First-principles data

Formula; Space group; System; Theory; Remark; Result; experiment
trigonal Ge3Si; P-3m1; -; PBE; -; formation energy from the elements 0.03 eV/atom; -
cubic MnS (manganese sulfide); Fm-3m; -; LDA; -; "density of states within about 0.2 eV of the Fermi energy 0.782 states/eV per atom; Fermi velocity averaged over the Fermi surface 5.650 10⁵ m/s; spin polarization near the Fermi level -28.94 %; maximum local spin moment 3.188 μB"; MnS (α, Fm-3m): ordered moment 5 μB (for Mn, 4.2 K)
monoclinic GaInN2; Pm; -; MS2; doubtful: it includes the strain energy of another functional's geometry; formation energy from the elements 0.11 eV/atom; -
In6P5As; P3m1; -; PET-MAD-S 1.6 (machine-learned potential); -; K0 63 GPa; -
monoclinic LiCa4GaAs4; Cm; uniaxial strain ε = +0.8% along [001]; HSE06@PBE; -; calculated bandgap energy 0.81 eV; -
FeB-type TiSi; Pnma; at 2.5 GPa; PBEsol; -; "distance from silicon to the furthest atom in its first coordination sphere 2.726 Å; (V − V0)/V0 -1.549 %"; -
tetragonal LiCu4PAs2; P4/mmm; -; PBEsol; -; mean atomic volume 19.1 Å3/atom; -
orthorhombic Sn3S2Se; Immm; (100) in-plane biaxial strain of -1%; PBEsol; -; mean atomic volume 24.2 Å3/atom; -
D022 vanadium trialuminide; -; (001) in-plane biaxial strain of +3.6%; r²SCAN; -; "density of states within about 0.2 eV of the Fermi energy 0.234 states/eV per atom; Fermi velocity averaged over the Fermi surface 1.927 10⁵ m/s; E(ε) − E(0) 34.43 meV atom⁻¹; direction-averaged in-plane stress σip (positive for tension) 9.899 GPa"; -
rock-salt titanium nitride; Fm-3m; uniaxial strain ε = -1% along [001]; PBE+D3(BJ)-ATM; -; mean atomic volume 9.3 Å3/atom; unstrained TiN (Fm-3m): volume 9.51 Å³/atom (diffraction)
orthorhombic W2MoVS8; Pmm2; -; optB88-vdW; -; density of states within about 0.4 eV of the Fermi energy 0.238 states/eV per atom; -
zinc-blende ZnS; F-43m; at 3 GPa; PBEsol; -; calculated smallest direct gap 2.241 eV; ZnS (zinc blende, F-43m) at ambient pressure: band gap 3.68 eV (direct, bulk)
NbP; I41md; -; SevenNet-l3i5 (machine-learned potential); -; mean atomic volume 16.1 Å3/atom; -
tetragonal Re2ZnAl; P4/mmm; -; SevenNet-l3i5 (machine-learned potential); -; formation energy from the elements 0.13 eV/atom; -
Pb2CdSeTe2; P-3m1; -; PBE; -; lowest ω_opt(Γ) (< 0 if imaginary) 37.04 cm-1; -
GaSe (gallium selenide); -; sheet; PBEsol; -; electron affinity 3.78 eV; -
tetragonal SrPbO3 (strontium plumbate); I4/mcm; -; MACE-MPA-0 (machine-learned potential); -; formation energy from the elements -1.86 eV/atom; SrPbO3 (Pnma): formation enthalpy -949.4 kJ/mol, or -1.968 eV/atom (powder, 298.15 K, isoperibol solution calorimetry in 6M HCl)
NbV; Cmmm; +2.4% biaxial strain in the (010) plane, other dimensions held; MACE-MPA-0 (machine-learned potential); without LO-TO splitting; highest-frequency Γ mode without LO–TO splitting 170 cm-1; -
orthorhombic GeSi3O8; Pmmm; -; GW (G₀W₀@PBEsol); -; calculated smallest direct gap 6.664 eV; -
rhombohedral Sb2Te3 (antimony telluride); R-3m; (0001) in-plane biaxial strain of -0.5%; PBE+D3(BJ); -; mean atomic volume 31.3 Å3/atom; unstrained Sb2Te3 (R-3m): volume 31.97 Å³/atom (302 K, diffraction)
CoNi4Si10; Immm; +2% biaxial strain in the (010) plane; WC; -; calculated bandgap energy 0.00 eV; -
trigonal Li2BaMgP2O8; P-3; -; revPBE+D3(BJ); -; electron band mass 0.49 m₀; -
Sr2ZrSnO6; Fm-3m; -; PBEsol; without LO-TO splitting; highest-frequency Γ mode without LO–TO splitting 828 cm-1; -
rhombohedral Ru4GeSi3; R3; -; PET-OMat-S (machine-learned potential); -; K0 187 GPa; -
monoclinic In4SeS3; Pm; -; LDA; -; mean atomic volume 23.0 Å3/atom; -
trigonal Cd2BeS3; P3m1; -; vdW-DF-cx; -; electron band mass 0.18 m₀; -
half-Heusler TaFeSb; -; (001) in-plane biaxial strain of +0.5%; GLLB-SC; -; direction-averaged hole mass mh (harmonic mean) 1.014 m₀; -
tetragonal Nd2NiO4; I4/mmm; at 3 GPa; SevenNet-l3i5 (machine-learned potential); not the ground state; mean atomic volume 12.9 Å3/atom; Nd2NiO4 (I4/mmm) at ambient pressure: volume 12.96 Å³/atom (diffraction)
In2GaAlP4; Fmm2; -; vdW-DF; -; mean atomic volume 24.8 Å3/atom; -
trigonal CuNiAl3; P3m1; -; PBE; -; lowest ω_opt(Γ) (< 0 if imaginary) 156.5 cm-1; -
orthorhombic Ga3P2As; C222; -; GLLB-SC; -; calculated bandgap energy 1.89 eV; -
orthorhombic ZrAlB4; Pmmm; (001) in-plane biaxial strain of -1%; PBEsol; -; "density of states within about 0.2 eV of the Fermi energy 0.148 states/eV per atom; E(ε) − E(0) 3.134 meV atom⁻¹; direction-averaged in-plane stress σip (positive for tension) -5.355 GPa"; -